HfZrGe2O8 (Cm), at 10 GPa | r2SCANh+SOC | volume: 11.6 Å³/atom
pyrite platinum pernitride, (001)-plane biaxial strain: +2.4% | PET-MAD-S 1.6 (machine-learned potential) | volume: 9.8 Å³/atom
Mg6Hf2ZrIn3 (#12), at 4 GPa | HSE06 hybrid DFT | volume: 20.2 Å³/atom
CsBiN (#12), (010)-plane biaxial strain: -1% | HSE06 hybrid DFT (remark: doubtful: it relaxed to a cell whose proportions differ from the given one's by over 8%) | volume: 41.4 Å³/atom
SrCa2NP (P4/mmm) | mBEEF | volume: 22.8 Å³/atom
LiPdP (#216) | rMS-RPBEl | volume: 14.9 Å³/atom
stannite copper zinc germanium selenide, (001)-plane biaxial strain: +2% | HSE06 hybrid DFT | volume: 22.5 Å³/atom; vs observed: unstrained Cu2ZnGeSe4 (I-42m): volume 21.73 Å³/atom (diffraction)
ordered AgZn0.5Cd0.5 (#119) | optB88-vdW | volume: 18.2 Å³/atom
ordered Ga0.5Al0.5Te0.125Se0.875 (#156), uniaxially strained by -2% along [11-20] | HSE06+D3(BJ) | volume: 24.0 Å³/atom
MgGeSb2 (I-42d) | r2SCAN meta-GGA | volume: 31.4 Å³/atom
NiCuTe (#216) | HSE06 hybrid DFT | volume: 16.5 Å³/atom
CsRbSrTe2O8 (#160) | r2SCAN+D3(BJ) | volume: 18.5 Å³/atom
GeSi2C3 (#8) | vdW-DF2 | volume: 12.0 Å³/atom
tin monophosphide (SnP) (#160) | r2SCAN+D3(BJ) | volume: 26.5 Å³/atom
Li6YLuSb4 (#12) | r2SCAN+D3(BJ) | volume: 20.4 Å³/atom
orthorhombic lanthanum tantalate, (010)-plane biaxial strain: -3.6% | PET-MAD-S 1.6 (machine-learned potential) | volume: 13.1 Å³/atom; vs observed: unstrained LaTaO4 (Cmc21): volume 13.61 Å³/atom (diffraction)
AgAl2Te3I (#8) | OFR2 | volume: 32.5 Å³/atom
Rb2LiIrI6 (#164), at 1 GPa | GGA-PBEsol | volume: 34.4 Å³/atom
GdCuMnGe2 (#119) | GGA-PBEsol | volume: 16.8 Å³/atom
potassium metagallate (KGaO2) (#194) | r2SCAN+D3(BJ)-ATM | volume: 11.9 Å³/atom; vs observed: KGaO2 (Pbca): volume 15.07 Å³/atom (diffraction)
GaAuBi2 (#160) | optB88-vdW | volume: 34.1 Å³/atom
ordered In0.5Al0.5Sb (#160) | r2SCAN meta-GGA | volume: 32.3 Å³/atom
LaCr2Si2C (#123), uniaxially strained by +0.5% along [001] | DFT-LDA | volume: 13.9 Å³/atom
Mg3VO4 (#13) | GGA-PBEsol | volume: 9.3 Å³/atom
Au2Br3Cl (Pm), at 2 GPa | BEEF-vdW | volume: 28.2 Å³/atom
TaNiCo (#194) | r2SCAN meta-GGA | volume: 12.7 Å³/atom
Al2BAs3 (#156) | WC | volume: 19.8 Å³/atom
ordered BaTeSe0.5S0.5 (#1), (001)-plane biaxial strain: -2.4% | vdW-DF | volume: 38.5 Å³/atom
NbPdGa (#107) | SevenNet-l3i5 (machine-learned potential) | volume: 16.0 Å³/atom
tetragonal VIr | HSE06 hybrid DFT | volume: 13.4 Å³/atom; vs observed: volume 14.00 Å³/atom (diffraction)
epsilon1-copper germanide, uniaxially strained by -1.5% along [001] | vdW-DF-cx | volume: 12.5 Å³/atom
Hg2MnZnS2Se2 (P1), -1.5% biaxial strain in the (001) plane | GGA-PBEsol | volume: 23.4 Å³/atom